Calculated properties

Formula	Symmetry	Case	experiment	Functional	Remark	Result
alpha-CsPbI3	Pm-3m	at 4 GPa	-	HSE06@PBE	-	computed direct gap Eg,dir 1.085 eV
TaSbO5	#6	-	-	DFT-PBEsol	-	bulk elastic modulus 181 GPa
Co7FeNi8	#69	-	-	r2SCAN+rVV10	-	DOS within ~0.4 eV of EF 0.790 states/eV per atom; spin polarization near EF -65.37 %; largest atomic spin magnetic moment 3.089 Bohr magnetons
ScInGa2O6	#146	-0.75% (0001) biaxial strain	-	PBE0	-	computed bandgap energy 5.3 eV
La2TiScO6	#123	-	-	SevenNet-0 (machine-learned potential)	-	V/N 13 Å3/atom
Sc2AlGaN4	P-1	P-1 order with 80% unlike pairs	-	DFT-PBEsol	doubtful: it includes the strain energy of another functional's geometry	E_form -1.3 eV atom⁻¹
In4AlGaSe3S3	#8	(001)-plane biaxial strain: +2%, cell clamped out of plane	-	PBE+D3(BJ)	-	average nearest-neighbor distance ⟨dNN⟩ 2.561 Å; minimum distance from Se to its nearest neighbors 2.664 Å; longest Se bond length in the first coordination shell 2.700 Å
Cu	#139	under 9 GPa	-	DFT (LDA)	-	DOS within ~0.2 eV of EF 0.284 states/eV per atom; Fermi velocity averaged over the Fermi surface 11.39 10⁵ m/s; ΔH relative to the hexagonal close-packed structure 30.24 meV/atom
HfZrTi2Ge4Si4	#5	-	-	CHGNet 0.3.0 (machine-learned potential)	-	V/N 16 Å3/atom
In3Ga2AlSb6	#8	-0.75% (001) biaxial strain	-	MACE-MPA-0+D3(BJ) (machine-learned potential)	-	strain energy per atom 1.118 meV/atom; average in-plane stress (tensile positive) -0.762 GPa
InGaSSe	#156	(0001)-plane biaxial strain: +3%, cell clamped out of plane	-	GLLB-SC	-	electron effective mass m* 0.14 m_e
cubic Laves phase LuAl2	Fd-3m	-	band gap 0 eV (a metal, no gap)	revTPSS	-	computed bandgap energy 0.0 eV
HfZrSe4	#164	-1% (0001) biaxial strain	-	PET-OMAD-S+D3(BJ) (machine-learned potential)	-	lowest optical-branch frequency at the BZ center (negative for an imaginary mode) 36.54 cm-1
layered α-LiAlO2	-	+1.5% (0001) biaxial strain	-	PBE+D4	-	computed direct gap Eg,dir 6.113 eV
Nb2C	#164	-1% (0001) biaxial strain	-	DFT-r2SCAN	without LO-TO splitting	maximum zone-center phonon frequency (no LO-TO splitting) 628 cm-1
Ga2AsBi	P-4m2	-0.75% biaxial strain in the (110) plane	-	SevenNet-0 (machine-learned potential)	-	strain energy per atom 0.486 meV/atom; average in-plane stress (tensile positive) -0.364 GPa